Computed values

Calculations on Y₂PdMn₃Sn₄ in P4̄m2 (in the Y₂PdMn₃Ga₄ lattice) with HSE12 yield a magnetic moment of 1.29 Bohr magnetons per atom. Calculations on ZrCo₅ in F4̄3m (uniaxial [111] strain of -2.4%) with DFT-PBEsol yield a magnetic moment of 1.07 Bohr magnetons per atom. Calculations on Mn₂Ru₃Pt₂Ni₃ in P4/mmm with WC yield a magnetic moment of 0.73 Bohr magnetons per atom. Calculations on SrPbLa₂CoTe₂O₁₂ in R3 (in the BaSrLa₂CoTe₂O₁₂ lattice) with r2SCAN50 yield a magnetic moment of 0.16 Bohr magnetons per atom. Calculations on CoPt3 in Pm-3m (-1% biaxial strain in the (110) plane) with vdW-DF-cx yield a magnetic moment of 0.68 Bohr magnetons per atom. As measured, unstrained Co0.25Pt0.75 (Pm-3m) has a saturation moment per atom of 0.7 μB. With DFT-r2SCAN, we obtain for Hf₅Mn₄Cu in P4/mmm (uniaxial [110] strain of +1.2%) a magnetic moment of 0.22 Bohr magnetons per atom. With DFT-PBEsol, we obtain for Mn₄TaNbO₉ in P3c1 a magnetic moment of 1.33 Bohr magnetons per atom. With DFT-PBEsol, we obtain for Co₇Al₂ in P3̄m1 (alternating spin-up and spin-down (112̄0) planes) a magnetic moment of 0.00 Bohr magnetons per atom. With DFT-r2SCAN, we obtain for CoRuNi₂ in Pm a magnetic moment of 0.89 Bohr magnetons per atom. Calculations on ilmenite nickel titanate in R3̄ (pressure: 4 GPa) with DFT-r2SCAN yield a magnetic moment of 0.40 Bohr magnetons per atom. Experiment gives NiTiO3 (R-3) at ambient pressure a saturation moment per atom of 0.446 μB (in a saturating field, 1.5 K, pulsed-field magnetisation). With rVV10+SOC, we obtain for C14H10Br4FeS9 in P-1 (at 4 GPa) a magnetic moment of 0.13 Bohr magnetons per atom. With DFT-r2SCAN, we obtain for USb2 in P4/nmm (remark: not the ground state) a magnetic moment of 0.67 Bohr magnetons per atom.